First-principles data

Compound & Space group & lab value & Method & Remark & Result \\
\hline
double perovskite MnNiTb$_{2}$O$_{6}$ & - & - & PBEsol+DMFT at 600 K, paramagnetic & 4f moments left out; 4f levels left out & largest instantaneous local magnetic moment along one axis from DMFT 3.15 μ_B; largest long-lived local moment along one axis in paramagnetic DMFT 3.0 μ_B; PM-phase electronic gap within DMFT 2.7 eV \\
NeTl2Ca3O4 & R-3m & - & r2SCAN+rVV10 & - & density ρ 5.79 g cm⁻³; signed distance to the hull of all other phases (positive above) 17 meV/atom; cohesive energy of the solid 4.45 eV atom⁻¹ \\
rhombohedral Hf$_{2}$CrMn$_{2}$N$_{5}$ & R3m, no. 160 & - & r2SCAN+rVV10 & - & density ρ 8.53 g cm⁻³; signed distance to the hull of all other phases (positive above) 41 meV/atom; cohesive energy of the solid 6.07 eV atom⁻¹ \\
CsLiF2 & Ima2 & CsLiF2 (C2/c): volume = 17.88 Å³/atom (diffraction) & r2SCAN0 & - & volume 17.2 Å^3/atom \\
orthorhombic Fe$_{6}$Li$_{17}$N$_{12}$ & I222, no. 23 & - & r2SCAN & the magnetic order is undecided & net magnetic moment μ 0.00 Bohr magnetons per atom \\
hexagonal Ni$_{4}$Co$_{6}$YLa & P6/mmm, no. 191 & - & r2SCAN & - & heat of formation -0.09 eV atom⁻¹ \\
rhombohedral InCuRb$_{2}$Cl$_{6}$ & R3, no. 146 & - & HSE06 & - & calculated bandgap energy 2.41 eV \\
orthorhombic Cd(OH)$_{2}$·H$_{2}$O & Cmc2$_{1}$, no. 36 & - & r2SCAN+D3 & - & density ρ 3.91 g cm⁻³; signed distance to the hull of all other phases (positive above) 23 meV/atom \\